Calculated properties

[WC] Ca4Sn2S3O5 [Pm]: calculated minimum direct band gap = 0.705 eV
[vdW-DF2] Mg3ZnSTeSe2 [Amm2], same cell size and shape as Cd3ZnSTeSe2: calculated minimum direct band gap = 0.424 eV
[HSE] β-cristobalite SiO2 [I-42d]: calculated minimum direct band gap = 7.595 eV, Hill shear modulus = 32.47 GPa, aggregate Young's modulus Y (VRH) = 68.82 GPa, elastic stiffness coefficient c11 = 94.46 GPa, elastic stiffness coefficient c12 = -44.70 GPa, elastic stiffness coefficient c13 = 15.67 GPa; vs experiment: SiO2 (P42/mnm): optical gap 8.75 eV (single crystal, 290 K, optical absorption threshold); SiO2 (amorphous, fused silica): shear modulus 31.2 GPa (listed as c44 of the isotropic solid), Young's modulus 72 GPa (298 K)
[HSE] NaLiGe2Cl6 [R3]: calculated minimum direct band gap = 4.109 eV, reciprocal of the direction-averaged inverse hole effective mass = 0.827 m_0